Formula  Space group  Method  Remark  Bulk elastic modulus [GPa]  measured
Ti2Se3  R-3c  PET-OMat-S (machine-learned potential)  -  75  -
TaWAl2  Pm  HSE06 hybrid DFT  -  185  -
LiBSiS4  I-4  GGA-PBEsol  -  48  -
PtAu2Zn  P4/mmm  GGA-PBEsol  -  190  -
TiCrNiAl  F-43m  GGA-PBEsol  -  167  -
CrAlGa3  R-3m  SevenNet-0 (machine-learned potential)  -  104  -
K2CaMgP2  P-4m2  PET-MAD-S 1.6 (machine-learned potential)  -  29  -
Mg2ScZn6  P6/mmm  GGA-PBEsol  -  72  -
Ga3AlSb3N  Pmm2  HSE06 hybrid DFT  -  65  -
Y3GaAl2N6  P3m1  GGA-PBEsol  -  137  -
NaCl-type calcium telluride  -  DFT-LDA  -  45  bulk modulus = 42 GPa (powder)
CaAuZn2Sn  I4mm  MACE-MPA-0 (machine-learned potential)  -  53  -
PtPdTe4  P21/c  rVV10  -  78  -
Ga7P6As  R3m  PET-MAD-S 1.6 (machine-learned potential)  -  76  -
PtInSn  F-43m  GGA-PBEsol  -  108  -
Sr4NiPtZn2N2  I4/mmm  GGA-PBEsol  -  65  -
Rh2SbAsSe2  P21  SevenNet-l3i5+D3(BJ) (machine-learned potential)  -  133  -
Sc6Co3NiZn2  I4mm  r2SCAN meta-GGA  doubtful  92  -
KCaCoH6  F-43m  PET-OMat-S+D3(BJ) (machine-learned potential)  -  40  -
NaLiIn2Te4  I-4  GGA-PBEsol  -  24  -
K2MgCdAs2  P-4m2  BEEF-vdW  -  27  -
MgZn4O5  I4/m  GGA-PBEsol  -  180  -
Ti2WAu  Ama2  GGA-PBEsol  -  195  -
NaTlCdTe2  C2/m  GGA-PBEsol  -  23  -